## AuInLu (space group P31m, #157), point defect Cd_Au (next to 3 In and 6 Lu), sublattice concentration 1/9
optB88-vdW results
DOS near EF (about ±0.4 eV): 0.328 states/eV per atom

## Au3In3PdSn2 (space group P3m1, #156), point defect Cd_Sn (10-fold site), sublattice concentration 1/8
r²SCAN+SOC results
DOS near EF (about ±0.4 eV): 0.324 states/eV per atom

## Se5Ti3 (space group P-1, #2), point defect V_Se^0 (site 4 of 5), 32-atom supercell, Ti-rich conditions
r2SCAN meta-GGA results
ΔEf: 1.3 eV

## stannite CdCu2GeSe4, point defect Al_Ge, sublattice concentration 1/4
DFT-LDA results
remark: doubtful: it includes the strain energy of another functional's geometry
substitution energy: -1.4 eV

## AuZr8 (space group I4/mmm, #139), (100) face, 9.6 Å thin film
BEEF-vdW results
DOS near EF (about ±0.2 eV): 1.387 states/eV per atom

## BaBiHgRb (space group F-43m, #216), (110) face, 8.9 Å thin film
MS-PBEl results
remark: doubtful: it includes the strain energy of another functional's geometry
γ_surf: 0.2 J m-2

## Rb2ZrCl4Br2 (space group C2/m), Y substituting for Zr, 1 in 4
HSE06 hybrid DFT results
remark: doubtful
net spin magnetization integrated over the cell: 1 Bohr magnetons

## Al7P2As5 (space group Cm), neutral As vacancy (site 3 of 5), 42-atom cell, from the pure elements
r²SCAN+D3(BJ) results
remark: doubtful: it includes the strain energy of another functional's geometry
ΔEf: 4.6 eV

## AgCu2 (space group I4/mmm, #139), (110) face, 9.6 Å thin film
rev-vdW-DF2 results
DOS near EF (about ±0.2 eV): 0.251 states/eV per atom

## CuP4 (space group P2_1/c, #14), (010) face, 9.7 Å thin film
DFT-LDA results
remark: doubtful: it includes the strain energy of another functional's geometry
γ_surf: 0.8 J m-2

## BaIr2Sn2 (space group Cmme, #67), point defect Al_Sn (4-fold site), sublattice concentration 1/12
vdW-DF-cx results
DOS near EF (about ±0.4 eV): 0.575 states/eV per atom

## defect chalcopyrite Al2HgS4
HSE06 hybrid DFT results
calculated max. energy gap near EF: 3.209 eV
calculated HOMO-LUMO gap: 3.209 eV

## GeZr2 (space group I4/mcm, #140), (101) face, 8.3 Å thin film
r2SCAN meta-GGA results
average nearest-neighbor distance ⟨dNN⟩: 2.793 Å
z_max − z_min of the slab's atomic positions: 6.759 Å
minimum interatomic distance: 2.698 Å

## Cu3NiTe4 (space group P-43m, #215), point defect Sb_Te, sublattice concentration 1/16
SG4 results
remark: doubtful: it includes the strain energy of another functional's geometry
substitution energy: 0.4 eV

## α-NbPd3, point defect Zn_Pd (site 2 of 2), sublattice concentration 1/27
r2SCAN meta-GGA results
substitution energy: 0.4 eV

## AsCdPSn (space group P1, #1), point defect Bi_P, sublattice concentration 1/10
HSE06 hybrid DFT results
calculated max. energy gap near EF: 0.619 eV
calculated HOMO-LUMO gap: 0.619 eV

## KLa2TaO6 (space group C2/m), neutral K vacancy, 40-atom cell
r2SCAN meta-GGA results
net spin magnetization integrated over the cell: 1 Bohr magnetons
largest atomic spin magnetic moment: 0.128 Bohr magnetons

## IrMgPtZn (space group F-43m, #216), point defect Ag_Pt, sublattice concentration 1/8
r²SCAN+D3(BJ) results
substitution energy: 1.2 eV

## TaMo3Se6Te2 (space group P1)
r2SCAN meta-GGA results
DOS near EF (about ±0.4 eV): 0.364 states/eV per atom

## Bi2Se2Te (space group R3m), sheet, 2 layers
GW (G0W0 from PBEsol) results
calculated direct gap Eg,dir: 0.816 eV
experiment: bulk Bi2Se2Te (alloy, R-3m): band gap 0.25 eV (ARPES at 10-80 K)

## Zn4SSe3 (space group P3m1), neutral Cu interstitial, 32-atom cell, from the pure elements
r2SCAN meta-GGA results
ΔEf: 2.9 eV

## TaW2Mo (space group Fm-3m), (110) surface, 4.5 Å film
PET-OMAD-S (machine-learned potential) results
γ_surf: 3.1 J m-2

## ReS5SeTa2 (space group Cm, #8), free-standing 2D crystal, N = 2 layers
HSE06+D3(BJ) results
calculated energy gap: 0.0 eV

## Al8Rh (space group I4/mmm, #139), (110) face, 11.9 Å thin film
HSE06 hybrid DFT results
E_vac − EF: 4.7 eV

## Fe2Ga9La (space group P6/mmm, #191), point defect Ga_i^0, relative to the pure elements, supercell of 24 atoms
HSE06 hybrid DFT results
remark: doubtful: it includes the strain energy of another functional's geometry
ΔEf: 1.5 eV

## Bi4O12Si3 (space group I-43d, #220), point defect Ag_Si, sublattice concentration 1/6
r2SCAN meta-GGA results
substitution energy: 11.8 eV

## Al5PtTi (space group P4/mmm, #123)
r2SCAN meta-GGA results
lattice parameter along the a axis: 4.163 Å
unit-cell parameter c: 6.598 Å

## Al2CoTi2 (space group I4mm, #107), point defect Ti_Co^0, calculated in a cell of 25 atoms
DFT-LDA results
DOS near EF (about ±0.4 eV): 0.896 states/eV per atom

## Ba2CdO6Po (space group Fm-3m, #225), point defect P_Po, sublattice concentration 1/4
r2SCAN meta-GGA results
substitution energy: -2.6 eV

## Co7Ta6 (space group R-3m, #166), (10-11) face, 12.3 Å thin film
r2SCAN meta-GGA results
E_vac − EF: 4.3 eV

## Ti2Sn (space group P63/mmc), Mg substituting for Sn, 1 in 12
DFT (PBEsol) results
DOS near EF (about ±0.4 eV): 0.964 states/eV per atom

## As2CaCu6 (space group P4/mmm, #123), point defect V_As^0, calculated in a cell of 36 atoms
DFT (PBEsol) results
DOS near EF (about ±0.4 eV): 0.328 states/eV per atom